First-principles data

Calculations on half-Heusler TiCoSb (F-43m) (-3% biaxial strain in the (111) plane, other dimensions held) with PBEsol yield a calculated minimum direct band gap of 1.891 eV.
Calculations on MgO (Fm-3m) (+1.6% biaxial strain in the (111) plane, other dimensions held) with PBE yield a calculated minimum direct band gap of 4.118 eV. Experimentally, unstrained MgO (rock salt, Fm-3m) has a band gap of 7.7 eV.
Calculations on rhombohedral BaTiO₃ with LDA yield a calculated minimum direct band gap of 2.980 eV. As measured, BaTiO3 (tetragonal, P4mm) has a smallest direct gap of 3.05 eV (single crystal, 298 K, from k^2 extrapolation, optical absorption edge).
With HSE06@PBE, we obtain for Al2SnWO8 (Cm) (+1.12% shear strain between [100] and [010]) a calculated minimum direct band gap of 3.948 eV.
With LDA, we obtain for ordered W₀.₅Mo₀.₅S₂ (#187) (under 0.5 GPa) a calculated minimum direct band gap of 1.625 eV. In experiments on W0.5Mo0.5S2 (alloy, P63/mmc) at ambient pressure, the smallest direct gap is 1.92 eV (80 K, reflectance).
Calculations on ordered Ga₀.₄Al₀.₆Sb (#44) with LDA (remark: doubtful: the result may owe much to the strain of another method's geometry) yield a calculated minimum direct band gap of 0.687 eV.
With r2SCAN, we obtain for a nanosheet of MoSe₂ (biaxially strained in plane by -2%) a calculated minimum direct band gap of 1.746 eV.
Calculations on ordered In₀.₅Ga₀.₅Se (#187) with HSE06 yield a calculated minimum direct band gap of 1.252 eV.
Calculations on ScGaZnO4 (R3m) (on the lattice of InGaZnO4) with PBE yield a calculated minimum direct band gap of 2.394 eV.
Calculations on ordered Mg₀.₅Zn₀.₅O (#156) (uniaxial strain ∥ [0001]: +1.6%, transverse dimensions constant) with PBE+D3 yield a calculated minimum direct band gap of 1.660 eV. Experiment gives Mg0.5Zn0.5O (alloy, P63mc) a band gap of 4.5 eV (film).
With HSE06, we obtain for rocksalt LiCl (uniaxial strain ∥ [111]: +2%, transverse dimensions constant) a calculated minimum direct band gap of 7.472 eV. As measured, unstrained LiCl (NaCl structure, Fm-3m) has a band gap of 9.4 eV.
With PBEsol, we obtain for Y₃AlN₄ (#215) a calculated minimum direct band gap of 0.636 eV.
Calculations on MgCd₅Se₆ (#156) with HSE06@PBE yield a calculated minimum direct band gap of 1.643 eV.
Calculations on paraelectric LiTaO₃ with HSE06@PBE yield a calculated minimum direct band gap of 5.213 eV. In experiments on LiTaO3 (R3c), the smallest direct gap is 4.9 eV (298 K).
Calculations on rhombohedral CsGeCl₃ (#160) with AM05 yield a calculated minimum direct band gap of 2.035 eV.
With GW (G0W0 from PBEsol), we obtain for ordered ZnS₀.₅Se₀.₅ (#156) (under 3 GPa) a calculated minimum direct band gap of 2.440 eV.
With SCAN, we obtain for ordered Hf₀.₇₅Ti₀.₂₅O₂ (#115) a calculated minimum direct band gap of 2.751 eV.
With PBEsol, we obtain for In₄Ga₂P₃As₃ (#8) ((001) in-plane biaxial strain of -1%) a calculated minimum direct band gap of 0.249 eV.
With PBE, we obtain for ordered Si₀.₅Ge₀.₅ (#166) (-1.5% equibiaxial strain in (11-20), other strain components zero) a calculated minimum direct band gap of 0.798 eV.
Calculations on ordered Ge₁.₅Si₁.₅N₄ (#5) with HSE06@PBE yield a calculated minimum direct band gap of 4.595 eV.
Calculations on ordered Ga₀.₅Al₀.₅N (#156) ((0001) in-plane biaxial strain of -1%) with PBE yield a calculated minimum direct band gap of 2.811 eV.
With GLLB-SC, we obtain for SnHf₂N₄ (#74) (fixed SnGe₂N₄ cell) a calculated minimum direct band gap of 3.632 eV.
With HSE03, we obtain for MgPbZnS₃ (#156) a calculated minimum direct band gap of 2.190 eV.
Calculations on ordered In₀.₅Al₀.₅Sb (#216) with RPBE yield a calculated minimum direct band gap of 0.160 eV.
With PBEsol, we obtain for Ga₂Al₂AsN₃ (#42) a calculated minimum direct band gap of 0.760 eV.
With PBEsol, we obtain for CuAu-type Ga₀.₅In₀.₅P (under 1.5 GPa) a calculated minimum direct band gap of 0.940 eV. In the lab, Ga0.5In0.5P (alloy, F-43m) at ambient pressure shows a band gap of 1.9 eV (298 K, direct, disordered, lattice-matched to GaAs, spectroscopic ellipsometry).
With HSE03, we obtain for SnSi5 (P21/m) (+2% biaxial strain in the (001) plane) a calculated minimum direct band gap of 0.757 eV.
Calculations on a nanosheet of ordered BiSbSe₀.₅Te₂.₅ with HSE03 yield a calculated minimum direct band gap of 1.313 eV.
Calculations on 4H-SiC with HSE06@PBE yield a calculated minimum direct band gap of 4.448 eV. Measurements on SiC (3C, F-43m) find a smallest direct gap of 6.0 eV (298 K).
With PBE, we obtain for ordered PbHf₀.₅Ti₀.₅O₃ (#99) a calculated minimum direct band gap of 2.854 eV.
With HSE06@PBE, we obtain for LiSrP (#189) a calculated minimum direct band gap of 2.164 eV.
With HSE06@PBE, we obtain for ordered Sn₀.₂₅Si₀.₇₅O₂ (#5) (under uniaxial strain of +1% in the [001] direction) a calculated minimum direct band gap of 5.504 eV.